Calculated properties

When CaHPO4 (P1) is measured, the volume is 11.05 Å³/atom (diffraction). CaHPO<sub>4</sub> (space group Cc) was studied in r2SCAN meta-GGA, where its volume equals 11.0 Å³ per atom.
In experiments on TiB (Pnma), the volume is 10.67 Å³/atom (diffraction). FeB-type TiB was studied in r2SCAN meta-GGA, where its volume equals 10.6 Å³ per atom.
Pt<sub>4</sub>IrTh<sub>4</sub>Ba (space group Cmcm) was studied in r²SCAN+rVV10, where its volume equals 25.0 Å³ per atom.
Experiment gives CuI (F-43m) a volume of 29.08 Å³/atom (diffraction). Within r²SCAN+D4, tetragonal CuI is found to have a volume of 26.5 Å³ per atom.
Within DFT (PBEsol), PrGaO3 (space group R-3c) is found to have a volume of 11.5 Å³ per atom.
Within r2SCAN meta-GGA, Hf<sub>10</sub>ScN<sub>12</sub> (space group R3m) is found to have a volume of 11.8 Å³ per atom.
Within r2SCAN meta-GGA, PtPdMg (space group Cmmm) is found to have a volume of 15.3 Å³ per atom.
SrRa<sub>2</sub>TeO<sub>6</sub> (space group Fm-3m) was studied in r2SCAN meta-GGA, where its volume equals 16.4 Å³ per atom.
Within r2SCAN meta-GGA, Rb<sub>2</sub>CF<sub>6</sub> (space group I-42m) is found to have a volume of 18.6 Å³ per atom.
LaPt (space group Fm-3m) was studied in DFT (PBE), where its volume equals 27.3 Å³ per atom.
Within HSE06+D3, TiZnN<sub>2</sub> (space group P3m1) is found to have a volume of 10.2 Å³ per atom.
ThNa<sub>2</sub>P<sub>2</sub> (space group P-3m1) was studied in r²SCAN+rVV10, where its volume equals 24.3 Å³ per atom.
Within r²SCAN+rVV10, ThSnI6 (space group P-31c) is found to have a volume of 43.4 Å³ per atom.
Within r2SCAN meta-GGA, RbNa2BaH5 (space group C2) is found to have a volume of 19.1 Å³ per atom.
Y<sub>3</sub>CNF<sub>2</sub> (space group R-3m) was studied in r2SCAN meta-GGA, where its volume equals 14.8 Å³ per atom.
Rb3KNb4N8 (space group P212121) was studied in r2SCAN meta-GGA, where its volume equals 19.0 Å³ per atom.